Computed values

- AsGa$_{2}$InN$_{2}$ (P3m1, No. 156), pressure: 15 GPa: vdW-DF-cx atomic volume 14.9 Å3/atom
- AlHgIS (P3m1, No. 156): SOGGA atomic volume 28.0 Å3/atom
- CaIr$_{2}$Zr$_{2}$ (Fmmm, No. 69): DFT-HSE06 atomic volume 22.3 Å3/atom
- AgMgTe$_{2}$ (Amm2, No. 38): DFT-PBEsol atomic volume 25.2 Å3/atom
- rhombohedral Rb4KH5 (R-3m): PET-MAD-S 1.6 (machine-learned potential) atomic volume 25.8 Å3/atom
- Ga$_{4}$Se$_{5}$Te (P1, No. 1): DFT-HSE06 atomic volume 26.4 Å3/atom
- Au$_{7}$V (Fm$\bar{3}$m, No. 225): PET-OMat-S (machine-learned potential) atomic volume 17.7 Å3/atom
- Mn2InGa (P4/mmm): DFT-r2SCAN atomic volume 16.4 Å3/atom
- BrCa$_{2}$H$_{2}$I (P4mm, No. 99): r²SCAN+D3(BJ) atomic volume 21.3 Å3/atom
- triclinic In4AlGaP4Sb2 (P1): DFT-PBEsol atomic volume 26.2 Å3/atom
- MgZrIrAl (F-43m): DFT-PBEsol atomic volume 16.3 Å3/atom
- Mg2Si (Fm-3m), -3.6% uniaxial strain along [001]: DFT-r2SCAN atomic volume 20.6 Å3/atom [observed: unstrained Mg2Si (Fm-3m): volume = 21.34 Å³/atom (diffraction)]
- AgInO$_{8}$S$_{2}$ (C2/m, No. 12): DFT-HSE06 atomic volume 14.5 Å3/atom
- Sn3O4 (P21/c), -1% uniaxial strain along [001]: DFT (LDA) atomic volume 15.6 Å3/atom
- Ge$_{2}$La$_{3}$SiZn$_{3}$ (R32, No. 155): r²SCAN+SOC atomic volume 23.0 Å3/atom
- Ag$_{2}$BaRh (R$\bar{3}$m, No. 166): MACE-MPA-0 (machine-learned potential) atomic volume 26.0 Å3/atom
- HfZr3Nb2N6 (P-6m2): DFT-r2SCAN atomic volume 11.5 Å3/atom
- TaAs (R3m): OFR2 atomic volume 17.4 Å3/atom
- Se$_{3}$Y$_{2}$ (R$\bar{3}$m, No. 166): PET-OMat-S+D3(BJ) (machine-learned potential) atomic volume 27.6 Å3/atom
- monoclinic NiO$_{4}$W: DFT-HSE06 (remark: not the ground state) atomic volume 10.7 Å3/atom [observed: volume = 10.65 Å³/atom (diffraction)]
- LaNbO$_{4}$ (I4$_{1}$/amd, No. 141): OFR2 atomic volume 16.2 Å3/atom [observed: LaNbO4 (C2/c): volume = 13.85 Å³/atom (diffraction)]
- AsCuOSi (R3m, No. 160): DFT-r2SCAN atomic volume 16.0 Å3/atom
- BNa$_{2}$O$_{4}$Sc (I$\bar{4}$, No. 82): SevenNet-0 (machine-learned potential) atomic volume 12.2 Å3/atom
- Co$_{7}$Ir (Fm$\bar{3}$m, No. 225): PET-OMat-S (machine-learned potential) atomic volume 11.5 Å3/atom